Mn2SnSeS3 [Amm2] / HSE06 / average volume per atom 21 A^3/atom
MgVO2(OH)2 [#9] / r2SCAN+D3 / calculated E_gap 0.4 eV
LaVN2 [#123] / PBE / average volume per atom 14 A^3/atom
CsRb2TlSe2 [#31] / r2SCAN+rVV10 / bulk modulus B 18 GPa
Pb2HgO2I2 [#12] / r2SCAN / calculated E_gap 2.2 eV
V6GaSn [#200] / PBE / average volume per atom 15 A^3/atom
LiBeN [P21/c] / PBE / average volume per atom 8 A^3/atom [experimental value: volume = 8.58 Å³/atom (diffraction)]
SrBCBr [#64] / r2SCAN / magnetic moment 0.0 Bohr magnetons per atom
CsIrO4 [#46] / r2SCAN+rVV10 / enthalpy of formation -0.9 eV per atom
Lu2Hf5O13 [#1] / r2SCANh / enthalpy of formation -3.8 eV per atom
Hf3Ta2Ir3 [#193] / PBEsol / enthalpy of formation -0.7 eV per atom
Rb2NiP2 [#63] / r2SCAN / average volume per atom 28 A^3/atom
Ba2HfNbO6 [#225] / r2SCAN (remark: the magnetic order is undecided) / site magnetic moment (max.) 0.18 Bohr magnetons / magnetization 0.00 T / magnitude of the spin polarisation P at the Fermi energy 0.0 % / energetic preference for ferromagnetism over the lowest-lying alternative ordering -1 meV per magnetic atom
Cu3TeSe3Cl [R3m] / r2SCAN+rVV10 / D_calc 5.48 g/cc / cohesive energy of the solid 3.29 eV per atom
La2Cu2Cd [#127] / PBE / calculated E_gap 0.0 eV
Li2BeO2 [#45], compare: structure / PBEsol / V_0 (PBEsol) 7.68 A^3/atom / E_f (PBEsol) -2.225 eV per atom
Ba2LaNbO6 [#225] / r2SCAN / calculated E_g (direct) 3.62 eV
calcium zirconium hexafluoride (CaZrF6) [#67] / r2SCAN / enthalpy of formation -4.1 eV per atom
Mn2CoAs2 [P21/m] / r2SCAN / magnetic moment 0.0 Bohr magnetons per atom
LiMnTiO4 [C2/c] / r2SCAN+U / average volume per atom 11 A^3/atom
LuPdPb [#186] / r2SCAN / enthalpy of formation -0.7 eV per atom
Na3Mn2O5 [#2] / r2SCAN+U / D_calc 4.03 g/cc / decomposition energy (negative if stable) 34 meV/atom
Ho4Sc2O9 [#12] / r2SCAN / average volume per atom 13 A^3/atom
anhydrous calcium sulfate (CaSO4) [#141] / r2SCAN / D_calc 3.05 g/cc / decomposition energy (negative if stable) 16 meV/atom / cohesive energy of the solid 5.11 eV per atom [experimental value: CaSO4 (Cmcm): density = 2.96 g/cm³ (anhydrous), cohesive energy = 2887.8 kJ/mol, or 4.9883 eV per atom (298 K, enthalpy of atomisation at 298.15 K)]